First-principles data

## orthorhombic RuTe2
PBE results
E_f: -0.35 eV per atom
observed: RuTe2 (Pa-3): formation enthalpy = -0.4184 eV/atom (powder, 298.15 K, Knudsen effusion mass spectrometry at 860-1030 K)

## Zn2NBr [Pnma, No. 62]
PBE results
E_f: -0.41 eV per atom